Calculations on 1T-SnSe2 in P-3m1 (-1.5% uniaxial strain along [1-100]) with HSE06@PBE yield a computed min. direct gap of 1.617 eV. In the lab, unstrained SnSe2 (P-3m1) shows a smallest direct gap of 1.62 eV (optical measurement).
Calculations on AlGa₃In₂N₆ in Cm (-3% biaxial strain parallel to (001)) with HSE06@PBE yield a computed min. direct gap of 2.171 eV.
With PBEsol0, we obtain for ordered CdS₀.₇₅Se₀.₂₅ in Pmm2 (biaxially strained by +1.6% in the (001) plane, cell otherwise fixed) a computed min. direct gap of 2.121 eV.
With HSE06@PBE, we obtain for Mg3Zn5O8 in Imm2 a computed min. direct gap of 3.320 eV.
With HSE06@PBE, we obtain for ordered In₀.₂₅Ga₀.₃₇₅Al₀.₃₇₅N in Pm (biaxially strained by -1.5% in the (001) plane, cell otherwise fixed) a computed min. direct gap of 2.293 eV.
With GLLB-SC, we obtain for HgPbSSe in P3m1 (at 2 GPa) a computed min. direct gap of 0.888 eV.
Calculations on Sn₆SiO₈ in P6₃mc with mBJ yield a computed min. direct gap of 2.205 eV.
With PBE0, we obtain for Al₂In₃NP₄ in R3m a computed min. direct gap of 0.830 eV.
With BLYP, we obtain for Si₂GeO₆ in C222 (biaxially strained by +1.6% in the (001) plane, cell otherwise fixed) a computed min. direct gap of 4.564 eV.
With HSE06@PBE, we obtain for ordered Hf₀.₅Zr₀.₅NF in P4̄m2 a computed min. direct gap of 5.364 eV.
With HSE, we obtain for ordered Mg₀.₆₂₅Cd₀.₃₇₅S in P4̄2m a computed min. direct gap of 3.523 eV.
Calculations on Na2CdSnSe4 in I-42m with HSE06@PBE yield a computed min. direct gap of 2.441 eV.
Calculations on ordered Hg₀.₅Zn₀.₅S in P3m1 (using the CdZnS₂ cell parameters) with PW91 yield a computed min. direct gap of 0.363 eV.
Calculations on BAl2N3 in P3m1 with GW (G0W0@PBE) yield a computed min. direct gap of 5.582 eV.
Calculations on Cd2SnGeO6 in R3 (+1% biaxial strain in the (0001) plane) with GGA-PBE yield a computed min. direct gap of 0.509 eV.
With mBJ, we obtain for ordered Sc₀.₅In₀.₅N in C2/m (+3% biaxial strain parallel to (001)) a computed min. direct gap of 2.047 eV.
With GW (G0W0@PBE), we obtain for ordered In₀.₅Al₀.₅As₀.₅P₀.₅ in Pmm2 (ε = +2% along [100], all other strain components zero) a computed min. direct gap of 1.448 eV.
Calculations on InY2AlN4 in P-4m2 (-1% uniaxial strain along [100]) with GGA-PBEsol (remark: doubtful: the gap is so narrow that the bands may be crossed or inverted) yield a computed min. direct gap of 0.800 eV.
Calculations on SnZr₂HfO₈ in I4̄2m with AM05 yield a computed min. direct gap of 3.781 eV.
Calculations on chalcopyrite BeSiN₂ in I4̄2d (uniaxial [001] strain of +1.6%) with HSE06@PBE yield a computed min. direct gap of 4.984 eV.
With GGA-PBE, we obtain for HgLiPO₄ in Pnma a computed min. direct gap of 1.894 eV.
With GGA-PBEsol, we obtain for K2CaZnF6 in P4/mmm a computed min. direct gap of 5.670 eV.
Calculations on AlPO₄ tridymite in P6₃mc with GGA-PBEsol yield a computed min. direct gap of 5.454 eV.
Calculations on α-In₂CdSe₄ (-0.5% biaxial strain parallel to (001)) with WC yield a computed min. direct gap of 0.821 eV. When unstrained In2CdSe4 (pseudocubic, P-42m) is measured, the smallest direct gap is 1.72 eV (300 K, optical).